Within EAM (force field), h-Al<sub>2</sub>Ti (at a pressure of 4.5 GPa) is found to have an average volume per atom of 16.2 Å³ per atom. When Al2Ti (Cmmm) at ambient pressure is measured, the volume is 16.09 Å³/atom (diffraction). In<sub>3</sub>Ni<sub>2</sub>Co (P-3m1) was studied in r²SCAN, where its enthalpy of formation equals -0.03 eV per atom. Sc<sub>2</sub>SbTe (Pmmn) (lattice fixed to that of Sc<sub>2</sub>SbSe) was studied in r²SCAN, where its Debye temperature derived from elastic moduli equals 340.7 K. Hg<sub>3</sub>Be<sub>3</sub>SeTe<sub>5</sub> (P3m1) (+2% [0001] uniaxial strain) was studied in r²SCAN, where its average lateral strain equals -0.585 %. GeSb2Te4 (I-4m2) was studied in r²SCAN, where its lattice parameter a equals 6.078 angstrom, its c-axis length equals 12.06 angstrom, its theoretical density equals 6.164 g/cc and its mean NN distance equals 3.008 angstrom. When GeSb2Te4 (stable, layered, R-3m) is measured, the density is 6.467 g/cm³ (calculated from lattice parameters). Within GGA-PBEsol, Mn3Ge (Pm-3m) (+4.5% shear strain between [001] and [110]) is found to have a net magnetization of 1.25 μB/atom. Experimentally, unstrained Mn3Ge (D0_22, I4/mmm) has a saturation moment per atom of 0.23 μB (298 K, composition Mn3.4Ge). Within rev-vdW-DF2, WSeTe (P3m1) is found to have a theoretical density of 9.357 g/cc, a mean NN distance of 2.645 angstrom, a lattice parameter a of 3.410 angstrom, a c-axis length of 20.64 angstrom and an average nearest-neighbor distance at the 6-coordinate W site of 2.657 angstrom. Within HSE, Al<sub>3</sub>RuTa<sub>2</sub> (P6<sub>3</sub>/mmc) is found to have a theoretical energy band gap of 0.00 eV. Pd<sub>2</sub>Ir (I4/mmm) was studied in GGA-PBEsol, where its N(E) within ~0.2 eV of E<sub>F</sub> equals 1.773 states/eV per atom and its ⟨v<sub>F</sub>⟩ equals 3.225 10⁵ m/s. Within HSE, Al<sub>2</sub>Se<sub>3</sub> (Pna2<sub>1</sub>) (-1.6% [100] uniaxial strain) is found to have a theoretical minimum direct energy gap of 1.941 eV. As measured, unstrained Al2Se3 (defect wurtzite, P63mc) has a band gap of 3.1 eV (300 K). Al<sub>2</sub>Ir<sub>2</sub>La (I4/mmm) was studied in GGA-PBEsol, where its average volume per atom equals 18.6 Å³ per atom. Within GGA-PBEsol, HgAgCuSiSe<sub>2</sub>Te<sub>2</sub> (C2) is found to have an average volume per atom of 26.2 Å³ per atom. Within HSE, Zn<sub>2</sub>CaO<sub>3</sub> (Immm) is found to have a theoretical minimum direct energy gap of 3.608 eV, a directional harmonic mean hole mass ⟨1/m<sub>h</sub>*⟩⁻¹ of 1.085 mₑ, a modulus of rigidity (Hill average) of 55.37 GPa, a Hill-averaged Young's modulus of 146.2 GPa, a polycrystalline Poisson's ratio ν (Hill average) of 0.320 and a polycrystalline longitudinal elastic wave velocity v<sub>l</sub> of 6.318 km s⁻¹. SnIn<sub>2</sub>FeO<sub>6</sub> (R-3) (ferromagnetic order) was studied in GGA-PBEsol, where its lattice parameter a equals 5.505 angstrom, its c-axis length equals 14.12 angstrom, its theoretical density equals 6.722 g/cc and its mean NN distance equals 2.092 angstrom. Within DFT-LDA, AsCl<sub>5</sub> (C2/m) (at a pressure of 1.5 GPa) is found to have an electron band mass of 0.50 mₑ. Ir<sub>5</sub>Ta<sub>4</sub>P<sub>5</sub> (I-4) (at a pressure of 6 GPa) was studied in HSE, where its volume change equals -2.812 %. alpha-Cr ((001) plane strained biaxially by +0.5%) was studied in DFT-LDA, where its average volume per atom equals 10.9 Å³ per atom. In experiments on unstrained Cr (Im-3m), the volume is 11.99 Å³/atom (diffraction). Within GGA-PBEsol, Ta2W3Ti2 (R-3m) (on the lattice of Ta2W3Mo2) is found to have a N(E) within ~0.2 eV of E<sub>F</sub> of 1.222 states/eV per atom, a modulus of rigidity (Hill average) of 69.16 GPa, a Hill-averaged Young's modulus of 188.3 GPa, a C<sub>11</sub> of 322.9 GPa, a C<sub>12</sub> of 172.9 GPa and a C<sub>13</sub> of 184.1 GPa. ordered ScSi<sub>1.25</sub>Ge<sub>0.75</sub> (Cm) was studied in r²SCAN, where its theoretical density equals 4.277 g/cc, its mean NN distance equals 2.609 angstrom, its lattice parameter a equals 7.542 angstrom, its b lattice parameter equals 7.413 angstrom, its c-axis length equals 7.708 angstrom and its lattice angle β of the conventional cell equals 104.1 degrees. Within PET-OMAD-S+D3(BJ) (machine-learned potential), C<sub>4</sub>H<sub>8</sub>N<sub>2</sub>OS (P2<sub>1</sub>/c) (at a pressure of 2 GPa) (remark: without LO-TO splitting) is found to have a highest phonon wavenumber at q = 0 (without LO–TO splitting) of 3334 cm^-1. Within vdW-DF3-opt1, K<sub>2</sub>CaSe<sub>2</sub> (P-3m1) (remark: doubtful: it includes the strain energy of another functional's geometry) is found to have an enthalpy of formation of -1.40 eV per atom. Within GGA-PBEsol, CuAl3P2S2 (P-4m2) is found to have an enthalpy of formation of -0.69 eV per atom. NbMoS4 (R3m) (at 3 GPa) was studied in DFT-LDA (remark: doubtful: the average over energy may be far from the value at the Fermi level itself, and can even change the other way), where its N(E) within ~0.2 eV of E<sub>F</sub> equals 0.430 states/eV per atom. Cr<sub>2</sub>CuS<sub>4</sub> (I4<sub>1</sub>/amd) ((001) plane strained biaxially by -1%) was studied in optB88-vdW, where its theoretical energy band gap equals 0.00 eV. As measured, unstrained Cr2CuS4 (spinel, Fd-3m) has a band gap of 0 eV (metallic, no gap).